* TaRhNi2 (space group No. 123): r2SCAN+SOC N(E) within ~0.2 eV of EF 0.287 states/eV per atom
* tetragonal cesium lead bromide, -3% uniaxial strain along [001], other dimensions held: DFT (LDA) calculated lowest direct band-gap energy E_dir 1.806 eV
* ordered Mg0.25Cd0.75O (space group No. 65), Imma order: LDA (VWN) calculated bandgap energy 0.00 eV
* Ga2SeTe2 (space group No. 44), +2.25% uniaxial strain along [100]: TASK calculated lowest direct band-gap energy E_dir 2.075 eV; vs experiment: unstrained Ga2SeTe2 (defect zincblende with ordered vacancy planes, F-43m): band gap 1.22 eV (optical transmission and reflectance)
* Rb3CoH6 (space group Fm-3m): DFT (LDA) calculated lowest direct band-gap energy E_dir 1.844 eV
* C6H2Br2N2O (space group P212121), at 4 GPa: r2SCAN+D3(BJ) calculated bandgap energy 1.78 eV
* Ca2Ti2O5 (space group P4/mmm): DFT (r2SCAN) N(E) within ~0.2 eV of EF 0.295 states/eV per atom, Hill-averaged shear modulus GH 77.34 GPa, E_VRH 199.0 GPa, elastic tensor component C11 335.1 GPa, elastic tensor component C12 168.8 GPa, elastic tensor component C13 71.93 GPa
* BeCu2GeS4 (space group I-4), -1.5% biaxial strain in the (001) plane: hybrid DFT (HSE06) cell length a 5.168 Å, lattice parameter c 10.22 Å, ρ_calc 4.101 g/cm^3, average nearest-neighbour interatomic distance 2.168 Å, distance from beryllium to the closest atom in its first coordination shell 2.104 Å, largest Be–ligand distance in the first coordination shell 2.104 Å
* Fe2Co2Al (space group No. 166): DFT (r2SCAN) total magnetic moment per atom 1.70 μ_B/atom
* PdSiS4 (space group No. 10): HSE06+D3(BJ) calculated bandgap energy 0.80 eV
* Cs3KRb2O6 (space group No. 44), +1.2% biaxial strain in the (001) plane: DFT (r2SCAN) electron effective mass m* 0.62 m_0
* Sr2ZnO2I2 (space group No. 12): DFT-PBEsol electron effective mass m* 0.31 m_0